Calculations on LiRuF6 [P312] (+3% biaxial strain in the (11-20) plane, other dimensions held) with GW (G₀W₀@HSE06) yield a calculated bandgap energy of 6.04 eV. With hybrid DFT (HSE06), we obtain for CaHfF6 [Fm-3m, cubic] a calculated bandgap energy of 9.50 eV. Calculations on La2Sc [Cmcm] with DFT (r2SCAN) yield a calculated bandgap energy of 0.00 eV. With PBEsol+D3(BJ), we obtain for ordered GaTe0.75Se0.25 [Pm, monoclinic] (under +3% shear between [100] and [010]) a calculated bandgap energy of 0.00 eV. Calculations on YAu2Si2 [I4/mmm, tetragonal] (cell parameters taken from YCu2Si2) with HISS yield a calculated bandgap energy of 0.00 eV. With v2-sregTM, we obtain for Y2AlInBr8 [P-1] a calculated bandgap energy of 1.73 eV. Calculations on Cd3Be2S4Se [R3m, rhombohedral] with DD-RSH-CAM+SOC yield a calculated bandgap energy of 2.04 eV. Calculations on ordered InAl0.5Ga0.5S3 [P1, triclinic] with hybrid DFT (HSE06) yield a calculated bandgap energy of 2.77 eV. With HISS, we obtain for LaIBr2 [Cmc21] (+2% uniaxial strain along [100]) a calculated bandgap energy of 4.04 eV. With hybrid DFT (HSE06), we obtain for BaSr2TiSn2O9 [P3m1] a calculated bandgap energy of 4.73 eV. With hybrid DFT (HSE06), we obtain for Sn2Pb3Se2Te3 [R3m, rhombohedral] (under uniaxial strain of -0.8% in the [1-100] direction) a calculated bandgap energy of 0.46 eV. With r2SCAN+SOC, we obtain for rutile RuO2 (biaxially strained by +3% in the (110) plane) a calculated bandgap energy of 0.00 eV. As measured, unstrained RuO2 (P42/mnm) has a band gap of 0 eV (a metal, no gap).